Calculated properties

With DFT (LDA), we obtain for cubic Mg₃ZnO₄ (Pm3̄m) a volume of 9 Å³/atom.
Calculations on tetragonal ScBa₂TaO₆ (P4/mmm) (67% unlike-species pairs, P4/mmm ordering) with SevenNet-0 (machine-learned potential) yield a volume of 14 Å³/atom.
In the lab, unstrained PdSe2 (Pbca) shows a volume of 21.20 Å³/atom (diffraction). Calculations on cubic palladium diselenide (Pa3̄) (uniaxial strain ε = -0.8% along [110]) with PET-OMAD-S (machine-learned potential) yield a volume of 19 Å³/atom.
Calculations on WSSe (Cm) (+1.5% uniaxial strain along [010]) with PET-OMAD-S+D3(BJ) (machine-learned potential) yield a volume of 18 Å³/atom.
As measured, unstrained Zr3GeO8 (I-42m) has a volume of 10.91 Å³/atom (diffraction). Calculations on orthorhombic Zr₃GeO₈ (Pmmm) (uniaxial strain ε = +2% along [010]) with LAK yield a volume of 13 Å³/atom.
With DFT-PBEsol, we obtain for hexagonal YRu₃Si₂ (P6/mmm) a volume of 16 Å³/atom.
Calculations on tetragonal GeSiC₂ (P4̄m2) with SevenNet-0+D3(BJ) (machine-learned potential) yield a volume of 11 Å³/atom.
With DFT (LDA), we obtain for monoclinic Ti₄CN₃ (C2/m) (uniaxial strain ε = +1.6% along [100]) a volume of 9 Å³/atom.
With DFT-PBEsol, we obtain for rhombohedral Ru₃Co (R3̄m) a volume of 13 Å³/atom.
Calculations on rhombohedral TiBiFe₂O₆ (R3) (biaxially strained by -2% in the (112̄0) plane) with DFT-PBEsol yield a volume of 11 Å³/atom.
With DFT-PBEsol, we obtain for orthorhombic BaSrZr₂O₆ (Cmmm) a volume of 14 Å³/atom.
Calculations on monoclinic ZrGeSi (C2/c) (uniaxial strain ε = -3.6% along [001]) with DFT-PBEsol yield a volume of 17 Å³/atom.
In the lab, Y (P63/mmc) shows a volume of 33.01 Å³/atom (diffraction). Calculations on face-centered cubic yttrium with revTPSS yield a volume of 32 Å³/atom.
With DFT (LDA), we obtain for monoclinic Fe₂MnNi (P2/m) (remark: doubtful) a volume of 10 Å³/atom.
With PET-MAD-S 1.6+D3(BJ) (machine-learned potential), we obtain for triclinic TaNbP₂ (P1) (Imm2 site ordering) a volume of 16 Å³/atom.
Experiment gives HgSe (F-43m) a volume of 28.15 Å³/atom (diffraction). Calculations on tiemannite (mercury selenide) with Stillinger-Weber (force field) yield a volume of 28 Å³/atom.
Calculations on CuAu-ordered InGaSb₂ with vdW-DF2 yield a volume of 37 Å³/atom.
Measurements on unstrained Zr3O (R-3c) find a volume of 17.83 Å³/atom (diffraction). With DFT-PBE, we obtain for rhombohedral Zr₃O (R3̄c) (uniaxial strain ε = +1% along [0001]) a volume of 18 Å³/atom.
Measurements on ErGa2 (P6/mmm) find a volume of 20.66 Å³/atom (diffraction). With DFT-PBEsol, we obtain for hexagonal ErGa₂ (P6/mmm) a volume of 19 Å³/atom.
Calculations on NbMo3S8 (P-6m2) (-1.5% biaxial strain in the (0001) plane) with PBE+D3(BJ) yield a volume of 17 Å³/atom.
In the lab, unstrained WS2 (P63/mmc) shows a volume of 17.68 Å³/atom (diffraction). Calculations on WS2 (P63/mmc) (+1.5% biaxial strain in the (0001) plane) with SevenNet-0+D3(BJ) (machine-learned potential) yield a volume of 18 Å³/atom.
With PBEsol+D3, we obtain for Cd4STe3 (Pmm2) a volume of 31 Å³/atom.
With DFT-PBEsol, we obtain for tetragonal Ru₂Ni (P4/nmm) a volume of 12 Å³/atom.
When HgS (P3121) is measured, the volume is 23.55 Å³/atom (diffraction). With DFT-PBEsol, we obtain for trigonal mercury sulfide (P3₁21) a volume of 21 Å³/atom.